Computed values

TaVO5 in C2/m, +1% biaxial strain in the (001) plane by PET-OMat-S (machine-learned potential) => volume per atom 17.0 Å³ per atom; vs expt.: unstrained TaVO5 (Pnma): volume 16.19 Å³/atom (diffraction)
ordered Zr₀.₂₅Hf₀.₂₅Ti₀.₅O₂ in P1̄, no. 2 by CHGNet 0.3.0 (machine-learned potential) => volume per atom 11.8 Å³ per atom
Ru₂IrNi in P2/m, no. 10 by PET-OMat-S (machine-learned potential) => volume per atom 13.4 Å³ per atom
Ge₂InSbTe₅ in Cm, no. 8, +3% (100) biaxial strain by DFT (PBE) => volume per atom 34.5 Å³ per atom
B₄N₂AsP in P1, no. 1, +1% [001] uniaxial strain by GFN1-xTB (tight binding) => volume per atom 10.2 Å³ per atom
LuBa₂Cu₃O₇ in Pmmm, no. 47 by MACE-MPA-0 (machine-learned potential) => volume per atom 13.5 Å³ per atom
Bi2Sr2CaCu2O8 in I4/mmm, at 4.5 GPa by PBE+D3(BJ) => volume per atom 13.7 Å³ per atom
CdHg4STe4 in Imm2 by Stillinger-Weber (force field) => volume per atom 31.8 Å³ per atom
MgSnGe2O7 in C2 by MACE-MPA-0 (machine-learned potential) => volume per atom 12.6 Å³ per atom
monoclinic ZrO₂, +2.25% (001) biaxial strain by DFT-LDA => volume per atom 11.6 Å³ per atom; vs expt.: unstrained ZrO2 (P21/c): volume 11.72 Å³/atom (diffraction)
NaGaTe₂ in I4/mcm, no. 140 by MACE-MPA-0 (machine-learned potential) => volume per atom 29.7 Å³ per atom
SnSi₂ in P6/mmm, no. 191 by DFT-LDA => volume per atom 19.3 Å³ per atom
L12 TiCo₃ by DFT (PBEsol) => volume per atom 11.1 Å³ per atom; vs expt.: volume 11.80 Å³/atom (diffraction)
CsKMgSe₂ in P4̄m2, no. 115 by DFT (PBEsol) => volume per atom 33.5 Å³ per atom
TaMo in Cmmm, no. 65 by PET-OMat-S (machine-learned potential) => volume per atom 17.0 Å³ per atom
W₃ReS₄Se₄ in P3m1, no. 156, -1% (0001) biaxial strain by PBE+D3(BJ) => volume per atom 18.1 Å³ per atom
Ba2SrTi3O9 in Cmmm by r2SCAN meta-GGA => volume per atom 12.5 Å³ per atom
ordered Sn₀.₅Ge₀.₅P in I4̄2d, no. 122 by DFT (PBE) => volume per atom 23.9 Å³ per atom
V₂MoRu₃Si₃ in Amm2, no. 38 by PET-OMAD-S (machine-learned potential) => volume per atom 13.4 Å³ per atom
Zr₃WMo₂N₆ in P3m1, no. 156, pressure: 15 GPa by DFT (PBE) => volume per atom 10.7 Å³ per atom
Ga₂Te₃ in R3̄m, no. 166 by PBE+D3(BJ) => volume per atom 25.8 Å³ per atom
BP in P6₃/mmc, no. 194 by DFT-LDA => volume per atom 15.5 Å³ per atom; vs expt.: BP (F-43m): volume 11.77 Å³/atom (diffraction)
CaMg₂PBi in P3m1, no. 156 by PET-OMat-S+D3(BJ) (machine-learned potential) => volume per atom 24.8 Å³ per atom
LaRu₃As₂ in P6/mmm, no. 191, -0.8% (0001) biaxial strain by DFT (PBEsol) => volume per atom 16.9 Å³ per atom
ordered Si₃.₅Ge₁.₅C₂ in R3m, no. 160, pressure: 3 GPa by DFT (PBEsol) => volume per atom 13.6 Å³ per atom
NaLaZr₂O₆ in Fm3̄m, no. 225 by DFT (PBEsol) => volume per atom 13.9 Å³ per atom
Ca₅Sm₂Fe₄Sn₁₃ in P4/m, no. 83 by DFT (PBE) => volume per atom 24.7 Å³ per atom
ordered ReSe₁.₅Te₀.₅ in P3m1, no. 156 by PBE+D3(BJ) (remark: doubtful) => volume per atom 20.5 Å³ per atom
TlInSSe in P4/mmm, no. 123, +2.4% (100) biaxial strain by DFT (PBE) => volume per atom 26.1 Å³ per atom
Pb₃C₂Ge in P3m1, no. 156, pressure: 3 GPa by PET-OMAD-S (machine-learned potential) => volume per atom 21.1 Å³ per atom
NiAl₂ in I4/mmm, no. 139, -0.5% (001) biaxial strain by RPBE => volume per atom 13.5 Å³ per atom
Hf₂ZrSiO₈ in I4̄2m, no. 121 by MACE-MPA-0 (machine-learned potential) => volume per atom 10.9 Å³ per atom